Computed values

With DFT-PBEsol, we obtain for orthorhombic ordered Ga0.4Al0.6As0.6Sb0.4 (Imm2) (+3% equibiaxial strain in (001)) (remark: without LO-TO splitting) a top zone-centre optical mode of 343 cm⁻¹.

Calculations on trigonal InGa5As5Sb (P3m1) with PET-OMat-S (machine-learned potential) (remark: without LO-TO splitting) yield a top zone-centre optical mode of 248 cm⁻¹.

With hybrid DFT (HSE06), we obtain for trigonal Mg3Hg2ZnS6 (P3m1) (remark: without LO-TO splitting) a top zone-centre optical mode of 399 cm⁻¹.

With MACE-MPA-0+D3(BJ) (machine-learned potential), we obtain for tetragonal KZn4P2As (P4/mmm) (remark: without LO-TO splitting) a top zone-centre optical mode of 308 cm⁻¹.

Calculations on H4NF-III (+3% shear deformation between [110] and [001]) with SevenNet-0 (machine-learned potential) (remark: without LO-TO splitting) yield a top zone-centre optical mode of 3090 cm⁻¹. As measured, unstrained H4NF (P63mc) has a highest zone-centre phonon of 2876 cm⁻¹ (powder, Raman spectroscopy).

Calculations on CrMoCo8 (P4/m) with DFT (r2SCAN) (remark: doubtful; without LO-TO splitting) yield a top zone-centre optical mode of 261 cm⁻¹.

Calculations on Pd2PtSn (P4/mmm) (-4.5% biaxial strain in the (001) plane, other dimensions held) with MACE-MPA-0 (machine-learned potential) (remark: without LO-TO splitting) yield a top zone-centre optical mode of 239 cm⁻¹.

Calculations on tetragonal IrIn6 (P4/mmm) (-3% (001) biaxial strain, out-of-plane dimension fixed) with DFT-PBEsol (remark: without LO-TO splitting) yield a top zone-centre optical mode of 181 cm⁻¹.

Calculations on tetragonal NiAgCu2 (I-4m2) with DFT-PBEsol (remark: without LO-TO splitting) yield a top zone-centre optical mode of 249 cm⁻¹.

With DFT-PBEsol, we obtain for Hf2Ti2O (P4/mmm) (-1% uniaxial strain along [110]) (remark: without LO-TO splitting) a top zone-centre optical mode of 509 cm⁻¹.

Calculations on RuAl7 (Cmmm) with DFT-PBEsol (remark: without LO-TO splitting) yield a top zone-centre optical mode of 374 cm⁻¹.

Calculations on cubic WMn2Si (Fm-3m) with DFT-PBEsol (remark: without LO-TO splitting) yield a top zone-centre optical mode of 343 cm⁻¹.

With PET-OMat-S+D3(BJ) (machine-learned potential), we obtain for tetragonal CaAg2SiTe4 (I-42m) (remark: doubtful: it relaxed to a cell whose proportions differ from the given one's by over 8%; without LO-TO splitting) a top zone-centre optical mode of 348 cm⁻¹.

With DFT (r2SCAN), we obtain for AgGaTe2 (R3m) (remark: without LO-TO splitting) a top zone-centre optical mode of 219 cm⁻¹.

With DFT (r2SCAN), we obtain for AuPbTeF (P4/nmm) (at 6 GPa) (remark: without LO-TO splitting) a top zone-centre optical mode of 245 cm⁻¹.

With hybrid DFT (HSE06), we obtain for tetragonal Co2TaSi3 (P-4m2) (remark: without LO-TO splitting) a top zone-centre optical mode of 389 cm⁻¹.